Rb₂Cs₂TeSe [P2₁/m] / r2SCAN / hole effective mass mh* harmonically averaged over directions 3.190 m0 / relative energy vs. Imma ordering -0.377 meV/atom
CdK₂Si [Cmcm] / SevenNet-0 (machine-learned potential) (remark: without LO-TO splitting) / highest-frequency Γ mode without LO–TO splitting 282 cm⁻¹
CrTiSb [Pnma] / PBEsol / density of electronic states g(E) within roughly 0.4 eV on either side of the Fermi level 0.905 states/eV per atom / largest local magnetic moment (spin contribution) 1.769 μB
Ni₆Ti₇ [R-3m], +0.75% biaxial strain parallel to (0001) / r2SCAN / unit-cell parameter a 4.872 Å / cell parameter along the c axis 25.74 Å / volumetric mass density 6.468 g cm⁻³ / mean distance to the closest neighbouring atom 2.512 Å / distance from nickel to the closest atom in its first coordination shell 2.394 Å / longest Ni bond length in the first coordination shell 2.967 Å
In₅La₄Te₁₃ [Pbam] / r2SCAN / density of electronic states g(E) within roughly 0.4 eV on either side of the Fermi level 0.173 states/eV per atom / polycrystalline shear modulus in the Voigt-Reuss-Hill approximation 19.71 GPa / Hill Young's modulus EH 51.79 GPa / ν (Hill average) 0.314 / longitudinal wave speed cL in a polycrystal 3.415 km/s / S-wave velocity of the polycrystalline material 1.778 km/s
Mg2Pt4B [Cmmm], at 6 GPa / WC / calculated electronic band gap 0.00 eV
IrNa₂F₆ [P-31m], at 5 GPa / PBEsol / density of electronic states g(E) within roughly 0.2 eV on either side of the Fermi level 0.822 states/eV per atom / near-EF spin polarization -97.94 % / largest local magnetic moment (spin contribution) 0.547 μB
C₄H₆ [C2/m], -0.75% biaxial strain parallel to (001) / r2SCAN / calculated electronic band gap 5.23 eV
Al₄In₂As₅Sb [P3m1], constrained to the In₂Al₄P₅Sb lattice / SCAN+rVV10 / hole effective mass mh* harmonically averaged over directions 0.248 m0
AlIn₂PAs₂ [P3m1], at 1.5 GPa / HSE06 / unit-cell parameter a 4.132 Å / cell parameter along the c axis 20.32 Å / volumetric mass density 4.836 g cm⁻³ / mean distance to the closest neighbouring atom 2.498 Å / distance from aluminum to the closest atom in its first coordination shell 2.430 Å / longest Al bond length in the first coordination shell 2.496 Å
Ni7Zn3 [C2/m] / BEEF-vdW / E_f -0.14 eV/atom
AlCo₂Ge [Fm-3m] / BEEF-vdW / net magnetization 0.30 μ_B/atom
SnHfO₄ [Cmmm] / r2SCAN / polycrystalline shear modulus in the Voigt-Reuss-Hill approximation 105.2 GPa / Hill Young's modulus EH 272.2 GPa / ν (Hill average) 0.294 / longitudinal wave speed cL in a polycrystal 6.660 km/s / S-wave velocity of the polycrystalline material 3.597 km/s
FeCaRbCsH₆ [P3m1] / PBEsol / effective mass of electrons 0.62 m0
alpha-UNa₂O₄ / r2SCAN+D3(BJ)-ATM / cell volume per atom 13.6 A^3/atom [measured: UNa2O4 (Pccn): volume = 14.49 Å³/atom (diffraction)]
Mg8Ag6AlIn [I4/mmm] / PET-OMAD-S (machine-learned potential) / frequency of the lowest Γ-point optical mode (negative values denote imaginary frequencies) 56.55 cm⁻¹
MgGa2SSe3 [P1] / optB88-vdW / calculated Eg (direct) 1.998 eV
InPd₃ [Pm-3m] / GW (G0W0 from PBEsol) / density of electronic states g(E) within roughly 0.2 eV on either side of the Fermi level 0.889 states/eV per atom / average Fermi velocity 3.475 10⁵ m/s
HfHgN₂ [P3m1] / r2SCAN+D3(BJ)-ATM (remark: doubtful) / direction-averaged optical dielectric constant 10.91 / direction-averaged n(0) 3.304
MgPb₄S₅ [I4] / LAK / hole effective mass mh* harmonically averaged over directions 0.515 m0
SnGa₃Co₄ [P4/mmm], under uniaxial strain of +1.5% in the [100] direction, other dimensions fixed / r2SCAN / mean distance to the closest neighbouring atom 2.507 Å / distance from tin to the closest atom in its first coordination shell 2.707 Å / longest Sn bond length in the first coordination shell 3.196 Å
MoNi7 [Fm-3m] / HSE06 (remark: doubtful: the run may have ended in a false, metastable or unconverged electronic or spin state) / net magnetization 0.33 μ_B/atom
Ba2Zn7Al [P-4m2] / BLYP (remark: doubtful: it includes the strain energy of another functional's geometry) / E_f -0.27 eV/atom
ScIn2Al2N5 [R3m], R3m order with 10% unlike pairs / r2SCAN / cell volume per atom 13.3 A^3/atom